Simulation summary

formula & space group & system & theory & remark & result & observed \\
\hline
TaMn$_{2}$Ga & P4/mmm & - & PBEsol & - & local orbital moment on the most magnetic species 0.036 μB; Poisson's ratio (Hill) 0.297; longitudinal acoustic velocity (polycrystalline average) 5.501 km s⁻¹; isotropic aggregate V$_{S}$ 2.954 km s⁻¹; Debye temperature derived from elastic moduli 417.1 K & - \\
MgNi$_{2}$Si$_{2}$ & Cmcm & - & PBEsol+DMFT & - & largest paramagnetic-state d-shell local moment at long times 0.021 μB; largest instantaneous d-shell magnetic moment 0.934 μB; mass enhancement factor 1.103 & - \\
Mn2FeSi & F-43m & - & OFR2 & doubtful & E$_{form}$ -0.38 eV per atom & - \\
Pd$_{5}$SnPb & P4/mmm & lattice parameters set to Pd$_{5}$SnGe values & vdW-DF & - & average DOS within approximately ±0.2 eV of the Fermi level 0.200 states/eV per atom & - \\
CClN & I4mm & at a pressure of 4.5 GPa & HSE06+D3 & - & (V − V$_{0}$)/V$_{0}$ -27.52 % & - \\
Pb$_{3}$Sn$_{3}$Se$_{4}$Te$_{2}$ & C2/m & +6.75% [010]/[001] shear strain & HSE06 & - & calculated band gap E$_{g}$ 0.00 eV & - \\
ZrTiSe2Te2 & P3m1 & - & TM & doubtful: it includes the strain energy of another functional's geometry & E$_{form}$ -1.06 eV per atom & - \\
La$_{5}$ScAs$_{6}$ & C2/m & - & PBEsol & - & E$_{form}$ -1.47 eV per atom & - \\
TiWPt$_{2}$Si$_{4}$ & P2/m & - & mBEEF & doubtful: it includes the strain energy of another functional's geometry & E$_{form}$ -0.40 eV per atom & - \\
PtAu$_{5}$ & P-62m & - & HSE06 & doubtful: it includes the strain energy of another functional's geometry & E$_{form}$ 0.03 eV per atom & - \\
V$_{9}$Mo$_{4}$ & R-3m & - & PET-OMat-S (machine-learned potential) & - & lowest zone-centre optic mode frequency (negative when imaginary) 81.64 cm⁻¹ & - \\
Zn3NbAu4 & P4/mmm & - & PBEsol & - & E$_{form}$ -0.21 eV per atom & - \\
SrN$_{6}$ & P2$_{1}$/m & - & r2SCAN & - & lowest zone-centre optic mode frequency (negative when imaginary) 61.26 cm⁻¹ & - \\
HfZrSi$_{2}$As$_{2}$ & P4mm & lattice parameters set to HfZrGe$_{2}$As$_{2}$ values & r2SCAN & - & average nearest-neighbour interatomic distance 2.707 Å; average nearest-neighbor distance at the 8-coordinate Si site 2.731 Å & - \\
Ga$_{4}$Al$_{2}$As$_{3}$Bi$_{3}$ & P3m1 & +1.8% [11-20]/[0001] shear strain & PBEsol & - & strain energy E$_{s}$ 0.679 meV per atom; shearing stress 0.444 GPa & - \\
Ir$_{3}$Se$_{2}$Te$_{4}$ & C2/m & uniaxial [100] strain of +1.5% & r2SCAN & - & average DOS within approximately ±0.2 eV of the Fermi level 0.176 states/eV per atom; strain energy E$_{s}$ 2.796 meV per atom; σ (uniaxial, tension positive) 2.661 GPa & - \\
ordered PbSe$_{0.5}$Te$_{0.5}$ & Pmn2$_{1}$ & - & LDA & - & atomic volume 29.9 Å³ per atom & - \\
Na$_{2}$Ta$_{2}$Se$_{3}$S & P3m1 & (0001) biaxial strain, ε = -1% & PBEsol & doubtful & harmonic mean of the directional hole effective masses 0.481 m_e & - \\
Al6AsSb5 & Pmm2 & - & r2SCAN & - & atomic volume 28.4 Å³ per atom & - \\
Hf2MnIr2NiAl2 & P-4m2 & - & PBEsol & - & bulk modulus K 208 GPa & - \\
Li$_{4}$FeP$_{2}$ & Immm & - & vdW-DF2 & - & magnetic moment per atom 0.36 μB per atom & - \\
Bi$_{2}$GaS$_{4}$Cl & C2/m & at a pressure of 1.5 GPa & r2SCAN & - & effective mass of electrons 0.31 m_e & - \\
La$_{2}$Sb & I4/mmm & (001) biaxial strain, ε = +2.4% & PET-OMat-S (machine-learned potential) & - & atomic volume 33.9 Å³ per atom & unstrained La2Sb (I4/mmm): volume 32.32 Å³/atom (diffraction) \\
WRhNi$_{2}$ & I4/mmm & - & PET-OMat-S (machine-learned potential) & - & C44 144.3 GPa; Poisson's ratio (Hill) 0.322; longitudinal acoustic velocity (polycrystalline average) 5.355 km s⁻¹; isotropic aggregate V$_{S}$ 2.746 km s⁻¹; Debye temperature derived from elastic moduli 391.3 K & - \\
Os2Au5Si & Pbam & - & r2SCAN & - & atomic volume 16.2 Å³ per atom & - \\
YRu$_{2}$Zn$_{3}$ & P6/mmm & - & PBEsol & - & C33 280.2 GPa; C44 60.97 GPa; Poisson's ratio (Hill) 0.341; longitudinal acoustic velocity (polycrystalline average) 4.971 km s⁻¹; isotropic aggregate V$_{S}$ 2.441 km s⁻¹; Debye temperature derived from elastic moduli 323.5 K & - \\
Pb3Ge3Si2 & R3m & on the lattice of Sn3Ge3Si2 & r2SCAN & - & calculated band gap E$_{g}$ 0.00 eV & - \\
LaSc$_{3}$O$_{6}$ & Imm2 & - & AM05 & - & effective mass of electrons 1.70 m_e & - \\
LiLa2RuO6 & P21/c & +1% uniaxial strain along [100] & HSE06 & - & magnetic moment per atom 0.30 μB per atom & - \\
PbSnS$_{3}$ & Cmcm & - & HSE12+SOC & - & calculated band gap E$_{g}$ 1.92 eV & PbSnS3 (orthorhombic, Pnma): band gap 1.05 eV \\
CdSb$_{4}$Te$_{7}$ & P-3m1 & - & HLE16 & - & harmonic mean of the directional hole effective masses 0.251 m_e & - \\
FeTlAl & I4mm & on the lattice of FeGeAl & PBEsol+DMFT & - & largest paramagnetic-state d-shell local moment at long times 0.500 μB; largest instantaneous d-shell magnetic moment 1.699 μB; mass enhancement factor 1.823 & - \\